DFT results

We ran DFT (PBEsol) on NaCl3 in R-3m and found that its volume is 29 Å³/atom. We ran DFT (PBEsol) on Nb4ZrFe5 in P4/mmm (pressure: 6 GPa) and found that its volume is 14 Å³/atom. We ran DFT (PBEsol) on Mn6Bi2P in P-62m (spin-paired calculation) and found that its volume is 14 Å³/atom. When Ti2AlSi2 in Immm is calculated with MACE-MPA-0 (machine-learned potential), the volume is 15 Å³/atom. When Sr2LiAgP2 in Pmm2 is calculated with HSE06 hybrid DFT, the volume is 23 Å³/atom. When Mn4Co8Sn3Si in R-3m is calculated with r2SCAN meta-GGA, the volume is 13 Å³/atom. We ran SevenNet-0 (machine-learned potential) on PbSn2ZnS4 in Pmm2 and found that its volume is 24 Å³/atom. When PbZnTe2 in R3m (biaxial ε∥ = -2%, (0001) plane) is calculated with HSE06+D3, the volume is 34 Å³/atom. When Sc2InB2N5 in P-1 is calculated with SevenNet-l3i5+D3(BJ) (machine-learned potential), the volume is 10 Å³/atom. When VNi5 in Cmmm (-3% [001] uniaxial strain) is calculated with r2SCAN meta-GGA, the volume is 11 Å³/atom. When Hf3Ta4TiSi4 in Amm2 (-1% biaxial strain in the (001) plane) is calculated with MACE-MPA-0 (machine-learned potential), the volume is 17 Å³/atom. We ran DFT (PBEsol) on Sr2LaFe3O9 in P-3m1 and found that its volume is 11 Å³/atom. When BiSF in P3m1 is calculated with MACE-MPA-0+D3(BJ) (machine-learned potential), the volume is 21 Å³/atom. We ran DFT-LDA on CsUAuTe3 in Cmcm and found that its volume is 32 Å³/atom. When cinnabar (mercury(II) sulfide) (pressure: 2 GPa) is calculated with r2SCAN+D3(BJ), the volume is 23 Å³/atom. In the lab, HgS (P3221) at ambient pressure shows a volume of 23.55 Å³/atom (diffraction). When SbAsTe3 in C2/m is calculated with r2SCAN+D3(BJ), the volume is 31 Å³/atom. We ran MACE-MPA-0 (machine-learned potential) on Zr7Te in Fm-3m and found that its volume is 22 Å³/atom. When Nb3Mn5Co3Zn in P3m1 (-1.5% [0001] uniaxial strain) is calculated with DFT (PBEsol), the volume is 12 Å³/atom. When PtV2S2Se4 in C2/m is calculated with rVV10, the volume is 20 Å³/atom. We ran r2SCAN+rVV10 on Hf2TaSe3Te3 in P3m1 and found that its volume is 27 Å³/atom. We ran optPBE-vdW on Ag3PO4 in P-43m and found that its volume is 15 Å³/atom. Measurements on Ag3PO4 (P-43n) find a volume of 13.68 Å³/atom (diffraction). We ran DFT-LDA on Sn3Si in Imm2 (at 0.5 GPa) and found that its volume is 30 Å³/atom. When Hf2O3 (hafnium sesquioxide) in C2/m (-1.5% [010] uniaxial strain) is calculated with DFT (PBEsol), the volume is 13 Å³/atom. We ran SevenNet-l3i5 (machine-learned potential) on Co4ZnSi3 in R3 (biaxial ε∥ = -0.8%, (0001) plane) and found that its volume is 11 Å³/atom.